At the PET-MAD-S 1.6 (machine-learned potential) level, trigonal ordered ZnSe<sub>0.5</sub>Te<sub>0.5</sub> (P3m1, no. 156) (remark: without LO-TO splitting) shows a highest-frequency Γ mode without LO–TO splitting of 207 cm⁻¹. According to SevenNet-l3i5 (machine-learned potential), tetragonal Sc<sub>2</sub>YN<sub>3</sub> (I4/mmm, no. 139) (remark: without LO-TO splitting) has a highest-frequency Γ mode without LO–TO splitting of 601 cm⁻¹. According to DFT (PBE), orthorhombic LiZr<sub>2</sub>NiIn (Cmmm, no. 65) (remark: without LO-TO splitting) has a highest-frequency Γ mode without LO–TO splitting of 475 cm⁻¹. At the MACE-MPA-0+D3(BJ) (machine-learned potential) level, CuPt-ordered InGaP2 (R3m) (remark: without LO-TO splitting) shows a highest-frequency Γ mode without LO–TO splitting of 354 cm⁻¹. Experiment gives InGaP2 (alloy, F-43m) a highest zone-centre phonon of 372 cm⁻¹ (infrared transmission). According to DFT (PBEsol), tetragonal LaNi<sub>2</sub>Ge<sub>2</sub> (I4/mmm, no. 139) (+0.5% [001] uniaxial strain) (remark: without LO-TO splitting) has a highest-frequency Γ mode without LO–TO splitting of 244 cm⁻¹. At the bond-order (force field) level, wurtzite CdSe (+2% strain along the [0001] axis, no transverse cell relaxation) (remark: without LO-TO splitting) shows a highest-frequency Γ mode without LO–TO splitting of 222 cm⁻¹. At the DFT (r2SCAN) level, tetragonal AgAl<sub>3</sub> (P4/mmm, no. 123) (remark: without LO-TO splitting) shows a highest-frequency Γ mode without LO–TO splitting of 309 cm⁻¹. According to MACE-MPA-0 (machine-learned potential), rhombohedral LaSc<sub>2</sub>BiO<sub>6</sub> (R32, no. 155) (remark: without LO-TO splitting) has a highest-frequency Γ mode without LO–TO splitting of 647 cm⁻¹.